Formula, Symmetry, Method, r2SCAN E_g w/o SOC [eV], measured
HgGeWO6, No. 149, r2SCAN, 2.08, -
C13H14ClN, No. 4, r2SCAN, 2.95, -
C20H28Ag2N4O10S2, No. 2, r2SCAN, 2.66, -
Mo2GaKO8, No. 15, r2SCAN, 4.30, -
HgBiO2Cl, No. 11, r2SCAN, 2.41, -
Rb3K2AtO6, C2/m, r2SCAN, 1.52, -
chalcopyrite AgInS2, I-42d, r2SCAN, 0.82, band gap = 1.9 eV (chalcopyrite)
Ag2Se, No. 129, r2SCAN, 0.53, Ag2Se (P212121): band gap = 0.2 eV (polycrystal)
RbLaTiO4, P4/nmm, r2SCAN, 2.85, -
benjaminite Bi7Ag3S12, -, r2SCAN, 0.80, -
Tl3Rb3GeO8, No. 166, r2SCAN, 1.21, -
C16H12Cl2O4, P-1, r2SCAN, 3.61, -